Compound	Symmetry	Case	expt.	Method	Result
ScAl2N3	Cm	-	-	PBEsol	lattice constant a 11.62 Å; lattice constant b 3.241 Å; lattice constant c 7.606 Å; density 3.351 g/cm³; mean distance to the nearest neighbour 1.917 Å; β of the conventional cell 102.8 °
sodalite-type Ca4Al6O13	-	Fe-on-Al substitution, 1 of 12 replaced	-	HSE06	lattice constant a 8.820 Å; mean distance from the doped site to its 4 nearest neighbours 1.866 Å; change in volume per atom 0.728 %
Y2CuSe	R-3m	Zr-on-Y substitution, 1 of 14 replaced	-	r2SCAN	lattice constant a 3.904 Å; lattice constant c 21.24 Å; mean distance from the doped site to its 6 nearest neighbours 2.649 Å; change in volume per atom -1.825 %
Mg2LaInSi	I4mm	-	-	r2SCAN	lattice constant a 4.443 Å; lattice constant c 12.13 Å; density 4.583 g/cm³; mean distance to the nearest neighbour 2.823 Å; shortest distance between two atoms 2.625 Å
enargite Cu3AsS4	-	Mn-on-As substitution, 1 of 4 replaced	-	r2SCAN	lattice constant a 7.368 Å; lattice constant b 6.386 Å; lattice constant c 6.128 Å; mean distance from the doped site to its 4 nearest neighbours 2.250 Å; change in volume per atom -0.404 %
RbBS3	P21/c	-	a = 7.082, b = 11.863, c = 5.794 Å (X-ray diffraction, on the paper's own axes)	HSE06	lattice constant a 7.218 Å; lattice constant b 12.02 Å; lattice constant c 5.845 Å; density 2.605 g/cm³; mean distance to the nearest neighbour 2.217 Å; β of the conventional cell 104.5 °
Ba2LaNbO6	C2/m	-	-	HSE06	lattice constant a 10.49 Å; lattice constant b 6.080 Å; lattice constant c 6.144 Å
ordered Ga0.6Al0.4P0.6Sb0.4	Cm	Ge-on-P substitution (site 2 of 2), 1 of 9 replaced	-	r2SCAN	lattice constant a 7.026 Å; lattice constant b 20.33 Å; lattice constant c 4.043 Å; mean distance from the doped site to its 4 nearest neighbours 2.439 Å; change in volume per atom 0.765 %
Fe2Ge	-	thin film exposing the (10-10) face, roughly 11 angstroms thick	-	PBEsol	lattice constant a 2.871 Å; lattice constant b 6.582 Å; mean distance to the nearest neighbour 2.401 Å; height between the outermost atoms 9.943 Å
V5Cr4Ni	P4/mmm	-	-	r2SCAN	lattice constant a 2.909 Å; lattice constant c 14.33 Å; density 7.143 g/cm³; mean distance to the nearest neighbour 2.490 Å; shortest distance between two atoms 2.453 Å
Hf2TiNbN4	I-4m2	-	-	r2SCAN	lattice constant a 4.442 Å; lattice constant c 8.860 Å; density 10.52 g/cm³; mean distance to the nearest neighbour 2.197 Å; shortest distance between two atoms 2.186 Å
HgS	C2	-	HgS (cinnabar, P3121): density 8.176 g/cm³ (synthetic)	rVV10	lattice constant a 7.339 Å; lattice constant b 4.236 Å; lattice constant c 9.676 Å; density 7.706 g/cm³; mean distance to the nearest neighbour 2.432 Å; mean distance from Hg to its 2 nearest neighbours 2.432 Å
ordered AlP0.25As0.5Sb0.25	I-42m	-	-	r2SCAN	lattice constant a 5.759 Å; lattice constant c 11.45 Å
argutite (GeO2)	-	Zn-on-Ge substitution, 1 of 16 replaced	-	r2SCAN	lattice constant a 4.435 Å; lattice constant c 2.872 Å; mean distance from the doped site to its 6 nearest neighbours 1.982 Å; change in volume per atom 1.198 %
alpha-AgGaO2	-	B-on-Ga substitution, 1 of 7 replaced	-	r2SCAN	lattice constant a 2.987 Å; lattice constant c 18.63 Å; change in volume per atom 0.469 %
ZnIn7	Fm-3m	-	-	r2SCAN	lattice constant a 9.255 Å